When HfSiC2 (space group P63mc) is calculated with r2SCAN, the atomic volume is 13.1 A^3/atom. When PtPb (space group P63/mmc) is calculated with PET-OMat-S (machine-learned potential), the atomic volume is 23.2 A^3/atom. As measured, it has a volume of 21.49 Å³/atom (diffraction). When diamond-cubic Ge (space group Fd-3m) is calculated with PBE, the atomic volume is 24.0 A^3/atom. In experiments on it, the volume is 22.64 Å³/atom (298 K, diffraction). When tetragonal PbTiO3 is calculated with PBEsol, the atomic volume is 12.7 A^3/atom. In the lab, PbTiO3 (P4mm) shows a volume of 12.62 Å³/atom (298 K, diffraction). We ran PET-OMat-S (machine-learned potential) on BaAg2Pb (space group R-3m) (-1% uniaxial strain along [0001]) and found that its atomic volume is 30.5 A^3/atom. When Ba2TiSnO6 (space group Fm-3m) (+2.4% biaxial strain in the (001) plane) is calculated with PET-OMat-S (machine-learned potential), the atomic volume is 14.3 A^3/atom. We ran PBEsol on NiAl5 (space group R-3c) and found that its atomic volume is 14.7 A^3/atom. We ran PBEsol on SnSb2Se2Te2 (space group R-3m) (-0.8% biaxial strain in the (0001) plane) and found that its atomic volume is 27.6 A^3/atom.